At the r²SCAN level, Y2Zn5Al (Cmcm) shows a nearest-neighbour Zn–Al distance of 2.49 Å, a shortest Zn–Zn distance of 2.50 Å and a nearest-neighbour Y–Zn distance of 3.05 Å.
Experiment gives C5H6N2 (P212121) a volume of 9.18 Å³/atom (150 K, diffraction). According to r2SCAN+rVV10, C5H6N2 (P212121) has a volume of 8.6 Å³ per atom.